DFT results

1. orthorhombic Cd5STe4 in No. 44: DFT (PBEsol) energy of formation -0.42 eV/atom
2. rhombohedral Zr2InC in No. 160: PET-OMAD-S (machine-learned potential) lowest optical phonon at the zone centre (negative if imaginary) 77.06 cm⁻¹
3. Sb3AlNAs3 in Cm, +1.5% biaxial strain in the (001) plane: DFT (PBEsol) lattice constant a 15.52 Å, lattice constant b 3.925 Å, lattice constant c 6.403 Å, density 5.375 g/cm³, mean distance to the nearest neighbour 2.357 Å, shortest distance from Al to its first shell of neighbours 1.856 Å
4. orthorhombic Y2S2Se in No. 71: r2SCAN meta-GGA hole mass (harmonic mean over directions) 0.705 m_e
5. SnSi2C3 in Imm2: r2SCAN meta-GGA computed band gap 1.40 eV
6. tetragonal CdZnSnSe4 in No. 82, -1% biaxial strain in the (001) plane: HSEsol computed band gap 1.69 eV
7. YCuS2 in P2/m: r2SCAN meta-GGA computed smallest direct gap 1.727 eV
8. monoclinic BiSb3STe5 in No. 6, -1.2% uniaxial strain along [001]: r2SCAN+D3(BJ) (remark: without LO-TO splitting) top optical phonon 184 cm-1
9. rhombohedral Sc2PbSnO6 in No. 146, +2% biaxial strain in the (0001) plane: r2SCAN meta-GGA energy relative to the unstrained cell 9.875 meV/atom, mean in-plane stress, positive in tension 5.995 GPa
10. rhombohedral CaB2ZrO6 in No. 167: HISS+SOC volume 11.4 Å³/atom
11. beta-vanadia: rVV10 lowest optical phonon at the zone centre (negative if imaginary) 88.26 cm⁻¹
12. tetragonal Pd2AuAl3 in No. 123: HSE06 hybrid DFT (remark: without LO-TO splitting) top optical phonon 315 cm-1
13. trigonal PdAgNiSn2 in No. 156: r2SCAN meta-GGA density 9.249 g/cm³, mean distance to the nearest neighbour 2.669 Å, lattice constant a 4.368 Å, lattice constant c 5.545 Å, mean distance from the Ag site to its 11 nearest neighbours 2.962 Å
14. rhombohedral AuInSb in No. 166: MACE-MPA-0 (machine-learned potential) elastic constant C44 14.58 GPa, Poisson's ratio (Hill average) 0.443, longitudinal speed of sound in a polycrystal 2.799 km/s, transverse speed of sound in a polycrystal 0.894 km/s, elastic Debye temperature 102.4 K
15. B2 cobalt aluminide in No. 221, +2% biaxial strain in the (111) plane: MS2 volume 11.7 Å³/atom
16. trigonal Sn2GeSi5 in No. 156: DFT (PBEsol) bulk modulus 71 GPa
17. rhombohedral Hf2TiN2 in No. 160: DFT (PBEsol) density of states within about 0.2 eV of the Fermi level 0.703 states/eV per atom, elastic constant C11 331.6 GPa, elastic constant C12 100.7 GPa, elastic constant C13 134.2 GPa, elastic constant C33 387.4 GPa, elastic constant C44 19.32 GPa
18. Sn3Pb2Si3 in P3m1: SCAN+rVV10 volume 29.8 Å³/atom
19. monoclinic BaSrMgB2O6 in No. 8: r2SCAN meta-GGA static permittivity 11.2
20. tetragonal SnGe13 in No. 119: DFT (PBEsol) (remark: without LO-TO splitting) top optical phonon 280 cm-1
21. monoclinic Fr2Tl2I3Br in No. 6, +1% uniaxial strain along [001]: DFT (PBEsol) energy relative to the unstrained cell 0.136 meV/atom, uniaxial stress, positive in tension 0.091 GPa
22. trigonal KNaZn2P2 in No. 164: DFT (PBEsol) (remark: doubtful) mean electronic relative permittivity 8.652, mean lattice thermal conductivity at 300 K 4.569 W/(m K), lattice thermal conductivity across the c axis at 300 K 6.218 W/(m K), lattice thermal conductivity along the c axis at 300 K 1.271 W/(m K), mean lattice thermal conductivity at 300 K with a single isotope of each element 4.716 W/(m K), long-wavelength refractive index (mean over directions) 2.941
23. orthorhombic Al2B4N3P3 in No. 21, +3% uniaxial strain along [100]: PET-OMat-S (machine-learned potential) mean lattice thermal conductivity at 300 K 22.31 W/(m K), mean lattice thermal conductivity at 300 K with a single isotope of each element 22.52 W/(m K)
24. open-framework Si (Si24) in Cmcm, -1.6% uniaxial strain along [010]: rSCAN computed smallest direct gap 0.663 eV; vs observed: unstrained Si (Cmcm): smallest direct gap 1.39 eV (powder, optical absorption edge)
25. trigonal FrCsAg2Te2 in No. 164: PET-MAD-S 1.6 (machine-learned potential) volume 38.6 Å³/atom
26. trigonal ZrPt3S8 in No. 164: rev-vdW-DF2 energy of formation -0.83 eV/atom
27. BaMgAgGe2 in I-4m2: DFT (PBEsol) computed band gap 0.00 eV
28. rhombohedral GaSF in No. 160, at 4 GPa: HSE06+D3 computed band gap 4.81 eV
29. monoclinic gallium vanadate in No. 13: DFT (PBEsol) mean distance from the Ga site to its 6 nearest neighbours 1.989 Å
30. hexagonal-diamond germanium in No. 194, +1% uniaxial strain along [1-100]: GFN1-xTB (tight binding) (remark: without LO-TO splitting) top optical phonon 230 cm-1; vs observed: unstrained Ge (4-layer polytype, P63/mmc): highest zone-centre phonon 299 cm⁻¹ (powder, Raman)
31. trigonal NbMoGe2 in No. 156: r2SCAN meta-GGA computed band gap 0.00 eV
32. TaNb5 in Cmmm: DFT (PBEsol) lattice constant a 4.620 Å, lattice constant b 9.865 Å, lattice constant c 4.622 Å, density 10.18 g/cm³, mean distance to the nearest neighbour 2.828 Å